First-principles data

* Cu8Sn (I4/mmm), (110) face, 11.0 Å film: r²SCAN surface energy γ 1.83 J/m^2
* ordered Zr0.5Ti0.5O2 (C2/m), (001) face, 21.7 Å film: WC VBM depth below vacuum 6.24 eV
* Hf2Ta3Si4 (P2_1/c): r²SCAN+SOC (remark: doubtful: it includes the strain energy of another functional's geometry) E_f -0.81 eV/atom
* Ti3Mo5 (C2/m), (010) face, 11.2 Å film: vdW-DF3-opt1 DOS near EF (about ±0.2 eV) 1.117 states/eV per atom
* V2GaC (R3m), (11-20) surface, 5.8 Å film: GGA-PBEsol surface energy γ 2.95 J/m^2
* Cs2RbScF6, film with its surfaces parallel to the (110) planes, about 13 Å thick (on the ordered crystal's own axes), with H for the outermost F: GGA-PBEsol VBM depth below vacuum 4.47 eV
* Ti2CO, film with its surfaces parallel to the (110) planes, about 8 Å thick: HSE calculated energy gap 0.00 eV
* Cs3CdH5 (I4/mcm): HSE unit-cell parameter a 8.445 Å, unit cell dimension c 12.75 Å [lab value: a = 8.424, c = 12.592 Å]